{"compound": "purple gold (AuAl2)", "system": "-1.2% biaxial strain in the (001) plane", "method": "HSE06", "volume per atom [Å^3/atom]": 18, "expt.": "unstrained AuAl2 (Fm-3m): volume = 18.00 Å³/atom (diffraction)"}
{"compound": "Ta2Se3", "space_group": "No. 11", "system": "-1.2% biaxial strain in the (100) plane", "method": "HSE12s+SOC", "calculated band gap [eV]": 0.0}